Simulation summary

C36H30N4 (space group P-1)
functional: rVV10
calculated band gap: 0.61 eV

C26H10F4S4 (space group P21/c), under an applied pressure of 1 GPa
functional: PET-MAD-S 1.6+D3(BJ) (machine-learned potential)
remark: without LO-TO splitting
highest zone-center phonon: 3231 cm-1

NbSeSH (space group R3m), -3% uniaxial strain along [11-20]
functional: AM05
hole mass (harmonic mean over directions): 0.768 m_e

potassium carbodiimide (space group C2/m)
functional: RPA@r2SCAN
formation energy: -0.52 eV/atom

sodium dimolybdate (space group P-1)
functional: PBEsol
remark: doubtful
electron effective mass: 4.93 m_e

Al3Pd2Hf3 (space group P-62m)
functional: HSE06
volume: 18.3 Å³/atom

VNbMgO6 (space group Cm)
functional: PET-OMat-S (machine-learned potential)
lowest optical phonon at the zone centre (negative if imaginary): 89.81 cm⁻¹

Pd4W3V5 (space group I4mm), ordered, space group I4mm, 67% unlike pairs
functional: HSE06
calculated band gap: 0.00 eV

VMnIrRh (space group Pmmm), +4.5% biaxial strain in the (001) plane, other dimensions held
functional: r2SCAN
remark: doubtful
magnetic moment: 0.58 μB/atom

Ba2AuO2I (space group R-3m)
functional: MACE-MPA-0 (machine-learned potential)
lowest optical phonon at the zone centre (negative if imaginary): 36.05 cm⁻¹

InRu2Ta (space group Fm-3m), +4.5% shear deformation between [110] and [001]
functional: HSE06
calculated band gap: 0.00 eV

CrLi2NaO4 (space group I-42m)
functional: r2SCAN
magnetic moment: 0.12 μB/atom

In5AlP4Sb2 (space group Pmm2)
functional: LAK
remark: doubtful: it includes the strain energy of another functional's geometry
formation energy: -0.37 eV/atom

In3AlNSb3 (space group P3m1)
functional: r2SCAN
density: 5.472 g/cm³
mean distance to the nearest neighbour: 2.536 Å
lattice constant a: 4.293 Å
lattice constant c: 14.27 Å
mean distance from the Sb site to its 4 nearest neighbours: 2.735 Å

hexagonal Re2U
functional: r2SCAN
calculated band gap: 0.00 eV

copper gallium disulfide (space group F-43m)
functional: PBEsol
volume: 18.7 Å³/atom
expt.: CuGaS2 (I-42d): volume 18.75 Å³/atom (diffraction)

Ir2CoMoV2Si3 (space group Amm2)
functional: PBEsol
formation energy: -0.58 eV/atom

Sn4PdSr (space group Cmcm), keeping the CaPdSn4 lattice
functional: PBEsol
density of states within about 0.4 eV of the Fermi level: 0.440 states/eV per atom

AlGaCo (space group P42/mmc), +1% axial strain in the [001] direction
functional: HSE06
calculated band gap: 0.00 eV

CuAlTe2 (space group I-42d), -1.5% uniaxial strain along [001]
functional: r2SCAN
volume: 27.3 Å³/atom

Sr4Ba2N3H3 (space group C2/m), (010) plane strained biaxially by +0.5%
functional: PBEsol
volume: 20.0 Å³/atom

SrSb4O6Br2 (space group I4/mmm), (001) plane strained biaxially by +0.75%
functional: SevenNet-l3i5+D3(BJ) (machine-learned potential)
energy relative to the unstrained cell: 0.941 meV/atom
mean in-plane stress, positive in tension: 1.131 GPa

Pd3ScB (space group Pm-3m)
functional: r2SCAN
volume: 14.9 Å³/atom

WYO4 (space group Cmmm)
functional: r2SCAN
formation energy: -2.85 eV/atom

C8H8Br4 (space group P21/c), at 1.5 GPa
functional: HSE06+D3(BJ)
remark: doubtful
electron effective mass: 1.92 m_e

C2N2O (space group Cmce)
functional: HSE06+D3
electron effective mass: 0.92 m_e

In2AlGa3Zn2 (space group Immm)
functional: vdW-DF
formation energy: 0.10 eV/atom

MoGe2 (space group P6222), -1.5% biaxial strain in the (0001) plane
functional: HSE06
calculated smallest direct gap: 0.875 eV
energy relative to the unstrained cell: 7.568 meV/atom
mean in-plane stress, positive in tension: -5.631 GPa

SnCuLa3Se7 (space group P63), (0001) plane strained biaxially by +1%
functional: HSE06
calculated band gap: 2.33 eV

Bi2Se2Te (space group I4/mmm)
functional: r2SCAN
formation energy: -0.07 eV/atom
expt.: Bi2Se2Te (R-3m): formation enthalpy -128 kJ/mol

GaCuLa (space group P63/mmc)
functional: r2SCAN
remark: doubtful: it relaxed to a cell whose proportions differ from the given one's by over 8%
volume: 22.6 Å³/atom

YSc2Se (space group R3m)
functional: PET-MAD-S 1.6 (machine-learned potential)
formation energy: -0.86 eV/atom